[r2SCAN+rVV10+SOC] trigonal Ga6N2P3As in #156, +1% equibiaxial strain in (0001): density of states within about 0.4 eV of the Fermi energy = 0.047 states/eV per atom, energy difference ΔE with respect to the unstrained lattice = 2.348 meV atom⁻¹, average in-plane normal stress (+ tensile, − compressive) = 2.113 GPa
[DFT (PBEsol)] TiHf in P4/mmm: crystallographic density Dx = 9.933 g/cc, avg. NN distance rNN = 2.920 angstrom, a-axis lattice constant = 3.520 angstrom, lattice parameter c = 3.054 angstrom, mean distance d_avg of the 8 nearest atoms from the Hf site = 2.920 angstrom
[TM] cubic lithium zirconium iridium silicide (LiZrIrSi) in #216: E_form = -0.83 eV/atom
[HSE06+D3] orthorhombic AuS2Cl in #20, fixed AuS2Br cell: theoretical VBM–CBM gap = 1.84 eV
[DFT (LDA)] rhombohedral tantalum diboride (TaB2) in #166: E_form = -0.34 eV/atom [lab value: TaB2 (P6/mmm): formation enthalpy -50 kcal/mol (298 K)]
[DFT (PBEsol)] HfIrCuIn in F-43m: stiffness matrix element C44 = 79.88 GPa, direction-averaged Drude plasma frequency = 4.495 eV, orientationally averaged ρλ figure of merit = 11.76 10⁻¹⁶ Ω m², Poisson's ratio (Voigt–Reuss–Hill average) = 0.388
[EAM (force field)] orthorhombic intermetallic TaPt in #51 (remark: doubtful: it relaxed to a cell whose proportions differ from the given one's by over 8%; without LO-TO splitting): maximum zone-center phonon frequency (no LO-TO splitting) = 160 cm^-1
[DFT (PBEsol)] orthorhombic hafnium titanium nitride (Hf2TiN) in #71: Poisson's ratio (Voigt–Reuss–Hill average) = 0.280, polycrystalline P-wave velocity = 5.046 km s⁻¹, transverse sound velocity vt of the polycrystalline aggregate = 2.788 km s⁻¹, Debye characteristic temperature from elastic data = 367.9 K
[DFT (r2SCAN)] Al6PSb5 in Pmm2 (remark: without LO-TO splitting): maximum zone-center phonon frequency (no LO-TO splitting) = 402 cm^-1
[DFT (PBEsol)] hexagonal intermetallic ZrAuCu in #187: volume per atom = 16.5 A^3/atom
[DFT (r2SCAN)] trigonal intermetallic MoPt2Au2 in #164, +2% uniaxial strain parallel to [1-100] (remark: without LO-TO splitting): maximum zone-center phonon frequency (no LO-TO splitting) = 230 cm^-1
[DFT (r2SCAN)] trigonal copper oxide (Cu3O) in #162, at 12 gigapascals: dilatation ΔV/V = -6.184 %
[LAK] trigonal Al3PAs2 in #156: hole conductivity effective mass (directional harmonic mean) = 0.390 m₀
[hybrid DFT (HSE06)] NbCu2 in P6/mmm: density of states within about 0.2 eV of the Fermi energy = 0.190 states/eV per atom, ⟨vF⟩ = 7.052 10⁵ m/s, G_VRH = 88.27 GPa, Young's modulus (Voigt–Reuss–Hill average) = 225.8 GPa, stiffness matrix element C11 = 303.8 GPa, stiffness matrix element C12 = 104.7 GPa
[DFT (r2SCAN)] V5Ru in Cmmm: volume per atom = 13.2 A^3/atom
[DFT (r2SCAN)] tetragonal intermetallic VFePtPd in #119 (remark: doubtful): magnetic moment per atom = 0.30 Bohr magnetons per atom
[PBEsol+DMFT] cubic intermetallic Ti2TaCd in #225: long-time d-shell moment in the paramagnet (maximum over sites) = 0.137 Bohr magnetons, instantaneous d-shell moment (maximum over sites) = 1.666 Bohr magnetons, quasiparticle mass renormalisation = 1.112
[vdW-DF3-opt1] trigonal barium gallium tungsten oxide (Ba3Ga2WO9) in #164 (remark: doubtful): effective mass of electrons = 1.51 m₀
[PET-OMat-S (machine-learned potential)] monoclinic tantalum titanium carbide (TaTiC) in #8 (remark: without LO-TO splitting): maximum zone-center phonon frequency (no LO-TO splitting) = 699 cm^-1
[hybrid DFT (HSE06)] orthorhombic intermetallic LaZrNi2 in #38: E_form = -0.25 eV/atom
[DFT (PBEsol)] sanmartinite (zinc tungstate) (remark: without LO-TO splitting): maximum zone-center phonon frequency (no LO-TO splitting) = 880 cm^-1 [lab value: highest zone-centre phonon 906.9 cm⁻¹ (Raman scattering)]
[DFT (r2SCAN)] BaSr3ZnCd in Amm2: density of states within about 0.4 eV of the Fermi energy = 0.878 states/eV per atom, max. Γ phonon freq. (computed cell) = 113.6 cm^-1, mixing energy relative to Ba4ZnCd and Sr4ZnCd in the Cmmm structure = 5.890 meV atom⁻¹
[hybrid DFT (HSE06)] trigonal InAlPAs in #156, +4.5% [1-100]/[0001] shear strain: theoretical Eg^dir = 1.668 eV
[CHGNet 0.3.0+D3(BJ) (machine-learned potential)] BaSnWO6 in P312: G_VRH = 25.13 GPa, Young's modulus (Voigt–Reuss–Hill average) = 67.58 GPa, stiffness matrix element C11 = 142.1 GPa, stiffness matrix element C12 = 79.11 GPa, stiffness matrix element C13 = 51.94 GPa, stiffness matrix element C33 = 68.51 GPa